tetragonal perovskite strontium zirconate by MACE-MPA-0+D3(BJ) (machine-learned potential) → ΔE (vs. Pm-3m phase) -49.24 meV/atom
tetragonal PbTiO3 (P4mm) by revPBE → ΔE (vs. Pm-3m phase) -65.07 meV/atom
cubic barium zirconate, initialized in the P4mm phase by DFT (PBE) → ΔE (vs. Pm-3m phase) 0.06 meV/atom, Poisson's ratio (Hill) 0.245, longitudinal sound speed in the polycrystalline material 6.704 km s⁻¹, transverse elastic wave velocity in the polycrystal 3.897 km s⁻¹, Debye temperature (elastic) 518.9 K; vs lab value: Poisson's ratio 0.237 (polycrystal, 96% dense, 298 K), Debye temperature 544 K (from elastic constants, ultrasonic pulse echo)
cubic perovskite BaGeO3 (Pm-3m), started as C2/m by r2SCAN meta-GGA → ΔE (vs. Pm-3m phase) -0.22 meV/atom
cubic barium stannate (Pm-3m), initialized in the P4mm phase by DFT (PBE) → ΔE (vs. Pm-3m phase) 0.00 meV/atom
YAlO3 (Pnma) by DFT (PBE) → ΔE (vs. Pm-3m phase) -138.2 meV/atom
cubic barium titanate, Pmmm initial structure by r2SCAN meta-GGA → ΔE (vs. Pm-3m phase) 0.03 meV/atom
SrTiO3 (P4mm) by HSE06 hybrid DFT (remark: doubtful: it includes the strain energy of another functional's geometry) → ΔE (vs. Pm-3m phase) -1.89 meV/atom
strontium hafnate (SrHfO3) (P4/mbm) by DFT (PBEsol) → ΔE (vs. Pm-3m phase) -29.77 meV/atom
PbHfO3 (Pnma) by AM05 (remark: doubtful: it includes the strain energy of another functional's geometry) → ΔE (vs. Pm-3m phase) -34.76 meV/atom
bcc Sn (Im-3m) by GFN1-xTB (tight binding) → ΔE (vs. Pm-3m phase) -675.0 meV/atom
lead zirconate (PbZrO3) (P4mm) by SevenNet-0 (machine-learned potential) → ΔE (vs. Pm-3m phase) -46.92 meV/atom
lead metastannate (PbSnO3) (P4mm) by DFT-LDA → ΔE (vs. Pm-3m phase) -21.59 meV/atom
AlF3 (Pm-3m), started as R32 by PW91 → ΔE (vs. Pm-3m phase) 0.00 meV/atom
Hg3Zn (I4/mmm) by DFT (PBE) (remark: doubtful: it includes the strain energy of another functional's geometry) → ΔE (vs. Pm-3m phase) -0.70 meV/atom
cubic rhenium trioxide (Pm-3m), initialized in the R-3c phase by DFT-LDA → ΔE (vs. Pm-3m phase) -4.14 meV/atom
rhombohedral AlBiO3 (R3c), initialized in the R3c phase by MACE-MPA-0 (machine-learned potential) → ΔE (vs. Pm-3m phase) -74.63 meV/atom
GaBiO3 (R3c) by SevenNet-l3i5 (machine-learned potential) → ΔE (vs. Pm-3m phase) -186.2 meV/atom
potassium niobate (KNbO3) (Amm2) by DFT (PBE) → ΔE (vs. Pm-3m phase) -17.43 meV/atom
hcp silicon (P6_3/mmc) by SCC-DFTB (tight binding) (remark: doubtful: it includes the strain energy of another functional's geometry) → ΔE (vs. Pm-3m phase) 629.9 meV/atom
antimony (Sb) (P6_3/mmc) by SevenNet-0 (machine-learned potential) → ΔE (vs. Pm-3m phase) 238.5 meV/atom
Cr3Ge (Pm-3n) by MACE-MPA-0 (machine-learned potential) → ΔE (vs. Pm-3m phase) -254.5 meV/atom
RbCdBr3 (P63/mmc) by r2SCAN meta-GGA → ΔE (vs. Pm-3m phase) -18.81 meV/atom
calcium zirconate (CaZrO3) (I4/mcm) by r2SCAN meta-GGA (remark: doubtful: it includes the strain energy of another functional's geometry) → ΔE (vs. Pm-3m phase) -121.1 meV/atom
RbF (P63/mmc) by DFT-LDA (remark: doubtful: it includes the strain energy of another functional's geometry) → ΔE (vs. Pm-3m phase) 0.49 meV/atom
T1-phase sodium niobate by DFT (PBEsol) → ΔE (vs. Pm-3m phase) -16.80 meV/atom
lanthanum gallate (LaGaO3) (Imma) by DFT (PBEsol) → ΔE (vs. Pm-3m phase) -51.49 meV/atom
clausthalite (lead selenide) by GFN1-xTB (tight binding) → ΔE (vs. Pm-3m phase) -208.8 meV/atom
cesium lead fluoride (CsPbF3) (Amm2) by DFT-LDA (remark: doubtful: it includes the strain energy of another functional's geometry) → ΔE (vs. Pm-3m phase) -10.86 meV/atom